According to SevenNet-0 (machine-learned potential), Ag2FeCuP2O8 (P-4, No. 81) (remark: doubtful: it relaxed to a cell whose proportions differ from the given one's by over 8%) has an average volume per atom of 14.5 Å³/atom. According to PBE0, Ba2BiTaO6 (C2/m, No. 12) has a calculated direct band gap of 4.311 eV. In experiments on Ba2BiTaO6 (R-3), the band gap is 3.2 eV (film, 40 nm, optical absorption). At the DFT (PBEsol) level, Sc2HfPd (P4/mmm, No. 123) shows a Debye temperature (elastic) of 297.4 K. According to AM05, SrCaMg2Ag4 (Pmm2, No. 25) ((010)-plane biaxial strain: +2.4%) has a N(E) within ~0.2 eV of E_F of 0.458 states/eV per atom. According to DFT-LDA, Ga2Te2ClBr (P-1, No. 2) (P-1 ordered phase, 50% dissimilar pairs) (remark: doubtful: it includes the strain energy of another functional's geometry) has an energy difference ΔE with respect to the Cm ordered configuration of 0.202 meV atom⁻¹. At the TM level, Na2Se (sodium selenide) (Pn-3m, No. 224) shows an average electron effective mass of 0.31 m_e. At the r2SCAN meta-GGA level, CaLaFe4Ge4 (P4/mmm, No. 123) shows a N(E) within ~0.2 eV of E_F of 0.699 states/eV per atom, a spin polarization near the Fermi level of -29.57 % and a largest single-site spin moment (m_max) of 2.433 μ_B. According to rev-vdW-DF2, CuS2C2O6H6 (P-1) has a largest single-site spin moment (m_max) of 0.645 μ_B. According to HSE06+D3, GeH3BCl5NSi (P21/m, No. 11) has a calculated band gap of 6.41 eV. According to r2SCAN meta-GGA, GaSn (P-6m2, No. 187) has a mass density of 6.773 g/cc, a mean nearest-neighbor separation of 2.975 Å, a lattice parameter a of 3.287 Å, a unit-cell parameter c of 14.81 Å and a mean distance between the gallium site and the 12 closest atoms of 3.089 Å. At the EAM (force field) level, CoNi4Au3 (Cmmm) shows a Voigt–Reuss–Hill shear modulus of 38.73 GPa, a Young's modulus E in the Hill approximation of 106.5 GPa, a VRH Poisson's ratio of 0.374, a longitudinal sound velocity v_l (polycrystalline) of 3.736 km/s, a transverse sound velocity v_t of the polycrystalline aggregate of 1.674 km/s and a Debye temperature (elastic) of 237.4 K. According to HSE06 hybrid DFT, hexagonal InGaO3 (+1.12% [11-20]/[0001] shear strain) has a calculated direct band gap of 3.512 eV, an E_strained − E_unstrained of 0.454 meV atom⁻¹ and a τ_shear of 1.135 GPa. In the lab, unstrained InGaO3 (β-Ga2O3 type, C2/m) shows a band gap of 3.3 eV (approximate). According to DFT (PBEsol), FeAu2Ag6 (C2/m, No. 12) has an average volume per atom of 16.2 Å³/atom. At the BEEF-vdW level, Ta2Zn2C (R-3m, No. 166) shows a formation energy per atom of -0.23 eV/atom. At the rev-vdW-DF2 level, Ge2TiCl7F (Cm, No. 8) shows a formation energy per atom of -1.45 eV/atom. At the r²SCAN+rVV10 level, HfNbS4 (P-3m1, No. 164) (+2.4% axial strain in the [1-100] direction) shows a lattice parameter a of 3.569 Å, a unit-cell parameter c of 23.43 Å, a mass density of 5.210 g/cc, a mean nearest-neighbor separation of 2.511 Å, a shortest center-to-vertex distance in the Hf coordination polyhedron of 2.517 Å and a maximum first-shell bond length around hafnium of 2.536 Å. At the DFT (PBEsol) level, TbPtC2 (Amm2, No. 38) (+2% axial strain in the [100] direction) shows a net magnetization of 1.44 μ_B/atom. According to r2SCAN meta-GGA, VSn2 (Fddd, No. 70) has a formation energy per atom of -0.02 eV/atom. According to rev-vdW-DF2, Cu2N2C2SO (Pm, No. 6) has a calculated band gap of 1.90 eV. According to r2SCAN meta-GGA, tetragonal yttrium niobate (I41/a, No. 88) ((001)-plane biaxial strain: +2%) has a lattice parameter a of 5.303 Å, a unit-cell parameter c of 10.85 Å, a mass density of 5.354 g/cc, a mean nearest-neighbor separation of 1.962 Å, a shortest center-to-vertex distance in the O coordination polyhedron of 1.881 Å and a maximum first-shell bond length around oxygen of 1.881 Å. Measurements on unstrained YNbO4 (fergusonite, tetragonal, I41/a) find a density of 5.7 g/cm³ (natural mineral). Measurements on unstrained YNbO4 (scheelite, I41/a) find a = 5.16, c = 10.91 Å. At the HSE06 hybrid DFT level, CoPdAu2In (P3m1, No. 156) (-2% axial strain in the [0001] direction) shows an average volume per atom of 18.4 Å³/atom. According to SevenNet-0+D3(BJ) (machine-learned potential), Ag2InAsS4 (I-4, No. 82) has an average volume per atom of 24.1 Å³/atom. According to rSCAN, V3Rh2Pt (P4/mmm, No. 123) has a N(E) within ~0.2 eV of E_F of 0.983 states/eV per atom. According to rVV10, Cr2OTeBr2 (Pmmn) (at 1 GPa) has a N(E) within ~0.4 eV of E_F of 0.517 states/eV per atom, a spin polarization near the Fermi level of 84.71 % and a largest single-site spin moment (m_max) of 3.067 μ_B. At the r2SCAN meta-GGA level, Co4N (Pm-3m) shows an average volume per atom of 10.2 Å³/atom. At the r²SCAN0 level, BeZn3TeS3 (R3m) shows a median energy of optical excitations of 7.888 eV. According to HSE06 hybrid DFT, Co2Ag2Ru (I4mm, No. 107) has a calculated band gap of 0.00 eV. According to HSEsol, BaPdZn3 (Pm-3m, No. 221) (at 2 GPa) has a N(E) within ~0.2 eV of E_F of 0.339 states/eV per atom. At the DFT (PBEsol) level, Mn6GaGe (P4/mmm, No. 123) (remark: not the ground state) shows an elastic constant C44 of 145.2 GPa, a VRH Poisson's ratio of 0.364, a longitudinal sound velocity v_l (polycrystalline) of 5.861 km/s, a transverse sound velocity v_t of the polycrystalline aggregate of 2.708 km/s and a Debye temperature (elastic) of 401.8 K. According to revM06, C2H4Sb4 (Cc, No. 9) (at 4.5 GPa) has a calculated direct band gap of 2.096 eV. At the RPA@r²SCAN level, Pt (platinum) (R-3m, No. 166) (remark: doubtful: it includes the strain energy of another functional's geometry) shows an energy relative to the face-centred cubic (fcc) structure of 83.39 meV atom⁻¹. At the HSE06 hybrid DFT level, Ag3InGa2Se6 (C2/m) (+4.5% uniaxial strain along [100]) (remark: doubtful) shows a calculated direct band gap of 0.865 eV.